{"compound": "As1 I3", "space_group": "R-3, #148", "method": "r²SCAN+D4", "volume [Å³/atom]": 39.7, "experiment": "volume 40.19 Å³/atom (diffraction)"}
{"compound": "Ba1 Cu1 F1 Te1", "space_group": "P4/nmm, #129", "method": "HSE", "volume [Å³/atom]": 23.3}
{"compound": "YNiGe3", "space_group": "Cmmm", "method": "r²SCAN0", "volume [Å³/atom]": 17.5}
{"compound": "ZrNiSn half-Heusler", "method": "rev-vdW-DF2", "volume [Å³/atom]": 19.0, "experiment": "volume 19.04 Å³/atom (diffraction)"}